DFT results

r²SCAN run on CaIn2TiO6 [R3, #146] finished: average volume per atom = 12.2 A^3/atom
r²SCAN run on ordered Mg0.25Zn0.75Se [Pmn2_1, #31] finished: net magnetic moment μ = 0.00 μB/atom
r2SCAN+rVV10 run on Bi [P-3m1] finished: ρ = 9.12 g/cm^3, E_compound − E_competing phases = 61 meV atom⁻¹, cohesive energy = 2.49 eV atom⁻¹, Fermi-level density of states = 0.19 per eV per atom [experiment: Bi (A7, R-3m): density = 9.8 g/cm³ (293 K); Bi (R-3m): cohesive energy = 2.18 eV per atom (0 K)]
r2SCAN+rVV10 run on Ca2Bi2(PO4)3Cl [P1] finished: mass of O2 liberated in step 1 per unit mass of starting material = 2.0 %
r²SCAN run on CdFe2S4 [P-3m1, #164] finished: ρ = 3.89 g/cm^3, E_compound − E_competing phases = 103 meV atom⁻¹, cohesive energy = 3.69 eV atom⁻¹
constrained RPA (on r2SCAN's bands without spin) run on Na2RuSbO6 [R-3, #148], bands: r2scan finished: cRPA Hubbard U for the frontier d bands = 3.3 eV, on-site exchange interaction J of the frontier d bands in the constrained random-phase approximation = 0.26 eV, U/W (cRPA, frontier d bands) = 1.40, energy cost of moving an electron between two ions divided by the hopping broadening of its orbitals = 1.65
HSEsol run on Sr2YbSi3O9 [C2/c, #15] finished: computed band gap = 1.87 eV
r2SCANh run on monoclinic molybdenum dioxide finished: average volume per atom = 10.9 A^3/atom [experiment: volume = 10.96 Å³/atom (diffraction)]
r²SCAN run on CrVSiO5 [C2/c] (remark: the magnetic order is undecided) finished: maximum atomic magnetic moment μ_max = 2.37 Bohr magnetons, μ_0M_s = 0.00 T, energy by which FM order is favored over the best competing order = -139 meV per magnetic atom
HSE06 fit to orders run on Cr2V2O7 [P-1, #2], transition: Curie finished: paramagnetic Curie temperature θ_p by energy-mapping analysis with HSE06 = 23 K
r²SCAN run on Au6AlSi [P21] finished: E_form = -0.08 eV atom⁻¹
r2SCAN+rVV10 run on MoFeGe [F-43m, #216] finished: E_form = -0.06 eV atom⁻¹
r²SCAN run on Mn2MoN3 [Cm] finished: average volume per atom = 12.2 A^3/atom
r2SCAN+DMFT at 600 K with a fixed double counting run on Cr3Rh5 [Amm2, #38], double counting: fixed, bands: r2scan, kelvin: 600 finished: minimum of the magnetic-ion character at the VBM and at the CBM (DMFT, 0 if gapless or if the gap is set by a wide band) = 0.00 %
r2SCAN+U run on In2MoO5 [C2/c, #15] finished: ρ = 6.62 g/cm^3, E_compound − E_competing phases = 69 meV atom⁻¹
r2SCANh run on SrFeN2 [P21] finished: maximum atomic magnetic moment μ_max = 3.17 Bohr magnetons, μ_0M_s = 0.20 T
r²SCAN run on Mn3Co8Si5 [Pm-3m] finished: ρ = 7.46 g/cm^3, E_compound − E_competing phases = 5 meV atom⁻¹, cohesive energy = 4.91 eV atom⁻¹, Fermi-level density of states = 0.19 per eV per atom
r2SCAN+rVV10 run on Ni3AgAs3 [C2/m, #12] finished: ρ = 8.29 g/cm^3, E_compound − E_competing phases = 40 meV atom⁻¹, cohesive energy = 4.10 eV atom⁻¹, Fermi-level density of states = 0.42 per eV per atom
PBEsol run on Y4Fe3CoB4 [P-42m, #111] finished: average volume per atom = 15.7 A^3/atom
r²SCAN run on CaSn(CO3)2 [P2_1/c, #14] finished: ρ = 3.40 g/cm^3, E_compound − E_competing phases = 65 meV atom⁻¹, cohesive energy = 5.68 eV atom⁻¹
r²SCAN run on Ag2GaBO4 [P42/mcm] finished: average volume per atom = 12.0 A^3/atom
HSE06 run on Ra2HfO4 [P2_1/c, #14] finished: average volume per atom = 20.6 A^3/atom
r²SCAN run on InZrTaN4 [Pnma, #62] finished: E_form = -0.95 eV atom⁻¹
r2SCAN+U run on NaCu3MnTeO6 [C2, #5] finished: modulus of rigidity = 35 GPa, Young's modulus (Y) = 95 GPa
r2SCAN+rVV10 run on CoGa2VTe6 [C2/m, #12] finished: net magnetic moment μ = 0.00 μB/atom
r²SCAN run on PaMn3Ni2 [Amm2, #38] finished: maximum atomic magnetic moment μ_max = 3.40 Bohr magnetons, μ_0M_s = 0.00 T, unsigned degree of spin polarisation at E_F = 0.00 %, energy by which FM order is favored over the best competing order = -58 meV per magnetic atom
r²SCAN run on CuIr2O5 [P21] finished: average volume per atom = 10.6 A^3/atom
r²SCAN run on Zr2IrSn [Pnma, #62] finished: E_form = -0.69 eV atom⁻¹
r²SCAN run on BaYO(BO3) [P3_121, #152] finished: average volume per atom = 14.6 A^3/atom
r²SCAN run on AgAlGe2As4 [I-4, #82] finished: computed minimum direct band gap = 0.24 eV
r²SCAN run on indium monoxide [Fm-3m, #225], spin polarization neglected finished: ρ = 6.78 g/cm^3, cohesive energy = 3.87 eV atom⁻¹, Fermi-level density of states = 0.011 per eV per atom
HSE06 run on LiZnGaN2 [P6_3mc, #186] finished: computed band gap = 1.49 eV